* Ir$_{3}$Ag$_{4}$Cu (P2/m, #10): SevenNet-0 (machine-learned potential) (remark: without LO-TO splitting) highest-frequency Γ mode without LO–TO splitting 199 cm⁻¹
* fcc Ar (Fm-3m): LDA electron effective mass 0.50 m_0 [observed: electron mass 0.5 m_e (solid, from Wannier series of Xe impurity, impurity exciton spectra)]
* V5Te8 (C2/m): PET-OMat-S (machine-learned potential) average volume per atom 24.8 Å³/atom
* Sc$_{2}$Ag (I4/mmm, #139): MACE-MPA-0 (machine-learned potential) isotropic shear modulus μ (Hill approximation) 26.62 GPa, Young's modulus (Voigt–Reuss–Hill average) 68.68 GPa, C11 82.35 GPa, C12 32.49 GPa, C13 47.65 GPa, C33 69.87 GPa
* SrRuO3 (P21/m): HSEsol (remark: without LO-TO splitting) highest-frequency Γ mode without LO–TO splitting 770 cm⁻¹
* RuCoIr$_{6}$ (P4/mmm, #123): PET-OMat-S (machine-learned potential) C44 237.5 GPa, highest phonon frequency at q = 0 for the cell used in the calculation 223.4 cm⁻¹, polycrystalline Poisson's ratio ν (Hill average) 0.226, polycrystalline longitudinal elastic wave velocity v$_{l}$ 5.368 km/s, transverse wave speed c$_{T}$ in a polycrystalline solid 3.193 km/s, θ$_{D}$ from the mean sound velocity 436.8 K
* TiVSi (P4/nmm, #129): RPA@r2SCAN formation energy from the elements -0.64 eV/atom
* Ag$_{3}$CrH$_{6}$ (C2/m, #12): PBEsol+SOC maximum site-projected spin moment 2.764 μB, maximum absolute local orbital moment 0.032 μB
* As$_{2}$Te$_{3}$ (C2/m, #12): HSE06+D3(BJ) (remark: doubtful: a label or description may not fit the structure that was computed) computed E$_{gap}$ 0.47 eV [observed: As2Te3 (monoclinic, C2/m): band gap 1.0 eV (0 K)]
* GeSi$_{4}$C$_{5}$ (Cm, #8): PET-OMat-S (machine-learned potential) lowest optical phonon frequency at Γ (imaginary shown as negative) 205.1 cm⁻¹
* NaTaO$_{3}$ (Pnma, #62), at 3 GPa: CHGNet 0.3.0 (machine-learned potential) average volume per atom 12.8 Å³/atom [observed: NaTaO3 (Pnma) at ambient pressure: volume 11.74 Å³/atom (diffraction)]
* SnCd4S3Se2 (R3m): optB88-vdW electron effective mass 0.18 m_0
* GeCl$_{3}$F$_{3}$Si (C2/m, #12), at 4 GPa: HSE06+D3 average volume per atom 19.4 Å³/atom
* Nb4Ni (Fmmm): SevenNet-0 (machine-learned potential) formation energy from the elements -0.04 eV/atom
* MoCoFe$_{2}$ (P4/mmm, #123): PBEsol+DMFT maximum long-time d-shell magnetic moment in the paramagnetic phase 0.520 μB, instantaneous d-shell moment (maximum over sites) 1.865 μB, quasiparticle mass enhancement 1.667
* GeBi$_{6}$Te$_{10}$ (R$\bar{3}$m, #166), -3.6% biaxial strain in the (0001) plane: rev-vdW-DF2 strain energy per atom 18.74 meV atom⁻¹, average in-plane stress (tensile positive) -2.536 GPa